Calculated properties

formula & symmetry & case & theory & remark & result & measured \\
\hline
TbCl₂F & C2/c & - & r²SCAN & 4f moments left out & magnetic moment per atom 0.00 Bohr magnetons per atom & - \\
CsFe₂O₄ & I-4 & - & r²SCAN+U & - & density ρ 3.81 g/cc; ΔE vs. competing phases 145 meV per atom & - \\
CaIn₂Te₄ & I-42m & - & r²SCAN & - & magnetic moment per atom 0.00 Bohr magnetons per atom & - \\
B3 AlP & - & - & r²SCAN+rVV10 & - & formation energy -0.73 eV atom⁻¹ & formation enthalpy -164.4 kJ/mol (cubic, 298 K) \\
LaBeSi & P-6m2 & - & GGA-PBE & - & volume 20.2 Å^3/atom & - \\
CoH₃TeO₆ & P6₃ & - & r²SCAN+rVV10 & - & magnetic moment per atom 0.00 Bohr magnetons per atom & - \\
La2Cu2O5 & Pbam & - & r²SCAN & - & largest site-resolved magnetic moment 0.51 μ_B; magnetisation μ_0M 0.00 T; ferromagnetic stabilization energy relative to the lowest competing magnetic order -92 meV per magnetic atom & - \\
K2Ti2O5 & Fdd2 & - & r²SCAN+U & - & magnetic moment per atom 0.00 Bohr magnetons per atom & - \\
BaLaZnRuO₆ & P1 & - & r²SCAN & - & volume 12.8 Å^3/atom & - \\
PdCl₂ & P2₁/c & - & GGA-PBE & - & magnetic moment per atom 0.00 Bohr magnetons per atom & - \\
Mn₂HfIn & Fm-3m & - & r²SCAN & - & volume 17.4 Å^3/atom & - \\
Na₂PbCl₆ & P2₁/c & - & r²SCAN+rVV10 & - & volume 24.9 Å^3/atom & - \\
LiFeSi & P2₁/m & - & r²SCAN & - & density ρ 3.71 g/cc; ΔE vs. competing phases 129 meV per atom; cohesion energy 3.77 eV atom⁻¹; total DOS at the Fermi energy 0.43 per eV per atom & - \\
PtCuB & Fddd & - & r²SCAN & - & magnetic moment per atom 0.00 Bohr magnetons per atom & - \\
Ta₂Ni₃Si Laves phase & - & - & GGA-PBE & - & volume 13.1 Å^3/atom & - \\
MgThN2 & R-3m & - & HSE06+D3 & - & volume 14.1 Å^3/atom & - \\
NaMnTiI7 & P63mc & - & GGA-PBE & - & calculated smallest direct band-gap energy E_g,dir 0.75 eV & - \\
Ti2MnSi2 & P4/mbm & double counting: fixed, kelvin: 600 & PBEsol+DMFT at 600 K with a fixed double counting & - & share of the density of states projected onto magnetic ions at the poorer gap edge in dynamical mean-field theory (0 if there is no gap or a wide band sets it) 0.0 % & - \\
LaPd₃B₂ & P6/mmm & - & r²SCAN & - & volume 14.5 Å^3/atom & - \\
Cs4CaCdSe4 & I222 & - & r²SCAN+rVV10 & - & volume 39.0 Å^3/atom & - \\
RbAgF5 & P21 & - & r²SCAN & - & volume 16.2 Å^3/atom & - \\
LaB₂C₂ & P4/mbm & - & r²SCAN+rVV10 & - & magnetic moment per atom 0.00 Bohr magnetons per atom & - \\
BaTiS₃ & R-3m & - & r²SCAN & - & volume 23.1 Å^3/atom & BaTiS3 (P63/mmc): volume 22.92 Å³/atom (diffraction) \\
Li₄BaP₂ & R-3m & - & HSE & - & calculated smallest direct band-gap energy E_g,dir 2.00 eV & - \\